DFT results

ZrLi2N2 (space group P-3m1) by the study of doping limits (r2SCAN, against HSE06's band edges) → n-type doping limit below the conduction band minimum 0.005 eV
OsAsSe (space group P21/c) by r2SCAN → ΔHf -0.30 eV atom⁻¹
Rb2AgErCl6 (space group Fm-3m) by r2SCAN+rVV10 → volume 28.9 Å3/atom
HfNb2C3 (space group P-3m1) by r2SCAN+rVV10 → net magnetization 0.00 μ_B/atom
Li4Ba3Sn8 (space group C2/m) by r2SCAN+rVV10 → ΔHf -0.61 eV atom⁻¹
ZnSO4 (space group Pnma) by r2SCAN → volume 11.4 Å3/atom; vs measured: volume 11.55 Å³/atom (diffraction)
Ca4CoO6 (space group R-3c) by r2SCAN+rVV10 (remark: the magnetic order is undecided) → net magnetization 0.00 μ_B/atom
Ru5Ni (space group P-62m), He at an interstitial site (He_i) by r2SCAN → net cell magnetic moment change ΔM for one added He atom 0.00 μ_B
In2SrTe2Se2 (space group Cccm), Br-on-Se substitution (Br_Se) by the study of a defect in HSE06 (with r2SCAN+rVV10's lattice and size correction) → HSE06 defect acceptor level above the VBM 1.83 eV, HSE06 trap depth of the deepest defect level, relative to the nearest band edge 0.35 eV, HSE06 bromine donor ionization energy 0.35 eV
BiPr15I16O80 (space group C2) by HSE06 (remark: 4f levels left out) → computed band gap Eg 3.18 eV
Zn2MgS3 (space group Cmc21) by a hybrid's calculation of manganese's light (HSE06 ΔSCF on r2SCAN+U's structure, scaled to measurement) → photon energy of Mn(II) emission 2.21 eV
spinel MgRh2O4 (space group Fd-3m) by HSE06 → computed smallest valence-to-conduction band separation at the same k-point 3.10 eV
FeAl3Si2 (space group Pbcn) by r2SCAN → volume 14.2 Å3/atom
baddeleyite-type HfO2 by LDA → volume 11.1 Å3/atom; vs measured: volume 11.53 Å³/atom (diffraction)
YTh3N (space group Pm-3m), (211) surface by r2SCAN → surface energy σ 1.21 J/m²
(10-12) Sn3Zr5O surface (space group P63/mcm) by r2SCAN → work function 3.91 eV
Ag16Hg7Sn8TaSe32 (space group Cm) by r2SCAN+rVV10 → volume 27.5 Å3/atom
Y4TeS2 (space group R-3m) by r2SCAN+rVV10 → calculated density 5.11 g/cm3, energy relative to competing phases 39 meV atom⁻¹, cohesive energy 5.47 eV atom⁻¹, total density of states (TDOS) at EF 0.33 per eV per atom
Al4Ru3Li (space group Im-3m) by r2SCAN → computed band gap Eg 0.00 eV
Bi4ZnLa2 (space group P-4m2) by r2SCAN → calculated density 9.03 g/cm3, energy relative to competing phases -6 meV atom⁻¹, cohesive energy 3.40 eV atom⁻¹, total density of states (TDOS) at EF 0.31 per eV per atom
Sn2Ca5As6 (space group Pbam) by HSE06 → computed band gap Eg 0.81 eV
Ti5HfN5 (space group C2/m) by r2SCAN → modulus of rigidity (G) 142 GPa, Young's modulus 358 GPa
HfZrRh2 (space group Cmcm) by r2SCAN, Reuss's bound at 300 K → bulk modulus (Reuss bound) at 300 K calculated with r²SCAN 175.4 GPa
Bi2Ni3S2 (space group I213) by r2SCAN+rVV10 → volume 17.9 Å3/atom; vs measured: Bi2Ni3S2 (C2/m): volume 18.28 Å³/atom (diffraction)